When the C₄Si (101̄1) surface (R3̄m) (4.8 Å thick) is calculated with HSE, the electron work function is 5.44 eV.
We ran LDA on the neutral P self-interstitial in SnP₃ (R3̄m) (32-atom supercell, P-rich conditions) and found that its ΔEf is 2.03 eV.
We ran BLYP on the Ti₂PtNiGe₂ (112̄0) surface (R3m) (8.1 Å thick) and found that its EA is 3.44 eV.
We ran r²SCAN on Ti substituting for Sc in ScZrGa₂Ge₂ (C2) (1/6 substitution) and found that its length of lattice vector a is 3.867 Å, its b-axis length is 13.91 Å, its unit-cell parameter c is 3.951 Å, its average distance from the dopant site to its 12 nearest neighbors is 2.927 Å and its atomic volume change ΔΩ/Ω0 is -0.907 %.
We ran SevenNet-0 (machine-learned potential) on Al substituting for Si (next to 1 Ge and 3 Si) in ordered Si₀.₅Ge₀.₅ (R3m) (+0.5% (0001) biaxial strain ({111} of the parent cubic lattice), 1 out of 16 replaced) and found that its substitution energy is 0.25 eV.
Experiment gives MoTe2 (P63/mmc) an electron affinity of 4.14 eV (film, 5.6 nm, UPS valence edge combined with the Tauc gap). When a sheet of 2H-MoTe2 (P63/mmc) (2 layers) is calculated with HSE06@PBE, the EA is 3.54 eV.
We ran GGA-PBE on the GaNbC₂ (101̄0) surface (P6₃mc) (11.9 Å thick) and found that its average nearest-neighbor distance is 1.993 Å, its height difference between the highest and lowest nuclei in the film is 11.06 Å and its shortest interatomic distance d_min is 1.852 Å.
We ran GGA-PBEsol on the neutral H interstitial in HfZr₄C₂N₃ (Cm) (30-atom simulation cell) and found that its density of states within about 0.4 eV of the Fermi energy is 0.256 states/eV per atom.
When SnGe3Se4 (Pm-3m) is calculated with MACE-MPA-0 (machine-learned potential), the formation energy from the elements is -0.25 eV per atom.
When the neutral O interstitial in δ3-MoN (32-atom simulation cell) is calculated with RPBE, the density of states within about 0.4 eV of the Fermi energy is 0.425 states/eV per atom.
When SrCaSn₂O₆ (Fm3̄m) is calculated with rigid-ion Morse (force field), the volume per atom is 13.2 Å³/atom.
We ran GGA-PBEsol on the (010) surface of Ba2Bi2O2Se3 (C2/m) (8.3 Å film) and found that its average nearest-neighbor distance is 2.399 Å, its height difference between the highest and lowest nuclei in the film is 6.455 Å and its shortest interatomic distance d_min is 2.072 Å.
When a neutral Ga vacancy (site 2 of 4) in ScGa2N3 (P3m1) (48-atom cell) is calculated with HSEsol, the highest spin magnetic moment among all atomic sites is 0.611 μ_B.
We ran GGA-PBE on the ordered AlAs₀.₅Sb₀.₅ (112̄0) surface (P3m1) (8.4 Å thick) and found that its average nearest-neighbor distance is 2.510 Å, its height difference between the highest and lowest nuclei in the film is 7.238 Å and its shortest interatomic distance d_min is 2.435 Å.
We ran GGA-PBE on the CoMnAs₂ (100) surface (Pmn2₁) (3.4 Å thick) and found that its density of states within about 0.2 eV of the Fermi energy is 0.748 states/eV per atom, its spin polarisation near the Fermi level is -7.16 % and its highest spin magnetic moment among all atomic sites is 2.585 μ_B.
We ran PW91 on the (100) surface of HfTiO4 (I-4m2) (3.9 Å film) and found that its EA is 3.57 eV.
We ran GGA-PBE on Sc4AlInN6 (Cmmm) (remark: doubtful: the cell and its end members may not have kept one structure) and found that its energy relative to the composition-weighted average of Sc₂InN₃ and Sc₂AlN₃ in their I4/mmm forms is 21.38 meV atom⁻¹.
When ordered HfSe₀.₅Te₁.₅ (P3m1) is calculated with PBE+D3(BJ), the density of states within about 0.4 eV of the Fermi energy is 0.410 states/eV per atom.
We ran GGA-PBEsol on Ti substituting for Ta in TaRu (R3̄m) (1/16 substitution) and found that its density of states within about 0.4 eV of the Fermi energy is 1.078 states/eV per atom.
When the MgCdZnTe₃ (101̄0) surface (P6₃mc) (3.9 Å thick) is calculated with MACE-MPA-0+D3(BJ) (machine-learned potential), the surface formation energy is 0.33 J/m2.
When TaNb3AsP3 (Cm) is calculated with PET-MAD-S 1.6 (machine-learned potential), the bulk modulus is 166 GPa.
In experiments on K2TeO3 (P-3), a = 6.279, c = 7.069 Å (diffraction). We ran GGA-PBEsol on K₂TeO₃ (P3̄) and found that its length of lattice vector a is 6.283 Å, its unit-cell parameter c is 6.976 Å, its density is 3.534 g/cm³, its average nearest-neighbor distance is 2.164 Å and its average distance from K to its 6 nearest neighbors is 2.811 Å.
When a neutral Co antisite on the Si site in B20 CoSi (P2₁3) (32-atom supercell, Co-rich conditions) is calculated with PET-OMat-S (machine-learned potential), the ΔEf is 0.56 eV.
Experiment gives MoSi2 (I4/mmm) a work function of 4.73 eV. We ran GGA-PBE on the beta-MoSi₂ (0001) surface (P6₂22) (4.4 Å thick) and found that its electron work function is 4.18 eV.